With r2SCAN, we obtain for Co2Na14O9 (No. 147) a magnetic moment of 0.24 μ_B/atom.
Calculations on NiZn2O3 (No. 164) ((0001) in-plane biaxial strain of -3%) with LDA yield a magnetic moment of 0.00 μ_B/atom.
Calculations on α-ferrous sulfate (uniaxial strain ε = +2.4% along [100]) with HSE03 yield a magnetic moment of 0.67 μ_B/atom.
With SCAN, we obtain for Al2CuCo (No. 225) (fixed RhCuAl2 cell) a magnetic moment of 0.33 μ_B/atom.
Calculations on NiAs-type chromium antimonide (FM ordering) with SCAN yield a magnetic moment of 1.54 μ_B/atom.
Calculations on CuCoTi2 (No. 123) ((100) in-plane biaxial strain of +1%) with PBE yield a magnetic moment of 0.11 μ_B/atom.
With HSEsol, we obtain for LiFePO4 (lithium iron phosphate) (No. 43) (FM ordering) a magnetic moment of 0.57 μ_B/atom. Experimentally, LiFePO4 (orthorhombic olivine, Pnma) has a saturation moment per atom of 0.6286 μB (single crystal, in a saturating field, 5 K, pulsed-field magnetization).
Calculations on ReMo2WS8 (No. 156) ((0001) in-plane biaxial strain of +0.5%) with PBE+D3(BJ) yield a magnetic moment of 0.03 μ_B/atom.
Calculations on B2 CoHf (No. 221) with PBE yield a magnetic moment of 0.46 μ_B/atom.
Calculations on VMo3S7Se (No. 156) ((0001) in-plane biaxial strain of -1%) with rev-vdW-DF2 yield a magnetic moment of 0.06 μ_B/atom.
Calculations on a freestanding sheet of CoCl2 (cobalt chloride) (uniaxially strained by -0.75% along a shortest lattice vector) with r2SCAN yield a magnetic moment of 1.00 μ_B/atom.
With r2SCAN, we obtain for AlCuCo (No. 156) a magnetic moment of 0.47 μ_B/atom.